Compound & Symmetry & System & lab value & Functional & Theoretical direct band gap [eV] \\
\hline
Na3HF2 & Immm & -1.6% uniaxial strain along [001] & - & N12-SX & 7.090 \\
tetragonal MgZn$_{2}$O$_{3}$ & I$\bar{4}$m2 & (001) plane strained biaxially by -2% & MgZn2O3 (alloy, P63mc): band gap 3.99 eV (film, optical transmission) & MS1 & 1.714 \\